Computed values

Q: What does HISS+SOC give for a (110) film of AuBi (about 10 Å thick) (remark: doubtful)?
A: The E_vac − E_F is 4.48 eV.

Q: What does r²SCAN+D3(BJ)-ATM give for thallium substituting for indium (site 1 of 2) in In3GaAl2Sb6 (P2) (1 of 6 replaced)?
A: The substitution energy is 0.73 eV.

Q: What does HSE12 give for the (010) surface of BaMgF4 (Cmc21) (14.6 Å film)?
A: The calculated E_gap is 9.07 eV.
Measurements on bulk BaMgF4 (Cmc21) find an optical gap of 9.5 eV (absorption onset from transmission and excitation spectra).

Q: What does DFT (r2SCAN) give for TiNb2CN2 (I4/mmm)?
A: The average volume per atom is 10.6 Å3/atom.